Computed values

We ran rev-vdW-DF2 on iodine substituting for selenium (I(Se)) (site 4 of 4) in a sheet of GeSb2Se4 (site fraction 1/16) (remark: doubtful) and found that its net spin moment of the cell is 0.373 μB and its largest spin moment on one atom is 0.014 μB.
When a (110)-oriented V2CrFe surface in P4/mmm (6.0 Å thick) is calculated with DFT-PBEsol (remark: doubtful), the work function is 4.80 eV.
We ran SevenNet-l3i5 (machine-learned potential) on a neutral silicon-site vacancy (V(Si)) in ThFe2CSi in Cmcm (30-atom cell, μ_i = μ_i(pure element)) and found that its formation energy is 3.06 eV.
When a (0001)-oriented Pb3Sn surface in P63/mmc (14.1 Å thick) is calculated with DFT-PBEsol, the work function is 3.78 eV.
We ran PET-MAD-S 1.6 (machine-learned potential) on NaLaZn3CdP4 in Pm and found that its shear modulus (Hill average) is 36.21 GPa, its Young's modulus (Hill average) is 91.30 GPa, its highest zone-centre vibration of the computed cell is 334.0 cm⁻¹ and its energy of mixing from NaLaCd4P4 and NaLaZn4P4 in the P2/m structure is 22.49 meV/atom.
When the (100) surface of TaNbN2 in Imm2 (8.7 Å film) is calculated with DFT-PBE, the work function is 4.75 eV.
We ran vdW-DF-cx on TiMoSi2 in P21/m (remark: doubtful: it includes the strain energy of another functional's geometry) and found that its formation energy is -0.55 eV per atom.
When W2MoS3Se3 in Cm is calculated with PBE+D3(BJ), the calculated smallest direct gap is 1.265 eV.
When Sr3Fe2O5Cl2 in I4/mmm is calculated with DFT-r2SCAN (remark: not the ground state), the density of states within about 0.4 eV of the Fermi level is 0.179 states/eV per atom, the spin polarisation near the Fermi level is -47.61 % and the largest spin moment on one atom is 3.540 μB. Experiment gives it an ordered moment of 4.4 μB (for Fe, neutron powder diffraction at low temperature).
When GaAl5As6 in Pmm2 is calculated with r²SCAN+D3(BJ), the calculated widest gap near the Fermi level is 1.790 eV and the calculated gap between filled and empty levels is 1.790 eV.
When a nanosheet of BiAlS3 in P3m1 (1 layer thick) is calculated with MACE-MPA-0+D3(BJ) (machine-learned potential), the formation energy is -0.67 eV per atom.
We ran DFT (LDA) on YNi2Ge2 in I4/mmm and found that its calculated band gap is 0.00 eV.
When a (10-10)-oriented wurtzite indium(III) nitride surface (9.1 Å thick) is calculated with DFT-PBE, the ionization potential is 4.97 eV.
When a (001)-oriented ZnBi surface in Pbca (12.4 Å thick) is calculated with PET-OMAD-S (machine-learned potential), the surface energy is 0.17 J/m².
We ran HSE03 on Na2Ta4O11 in R-3c and found that its calculated widest gap near the Fermi level is 4.703 eV and its calculated gap between filled and empty levels is 4.703 eV. Experiment gives Na2Ta4O11 (R-3c) a band gap of 4.3 eV (powder).
We ran DFT-r2SCAN on a neutral native arsenic interstitial (As(i)) in NaMgAs in P4/nmm (48-atom supercell) and found that its calculated widest gap near the Fermi level is 0.450 eV and its calculated gap between filled and empty levels is 0.450 eV.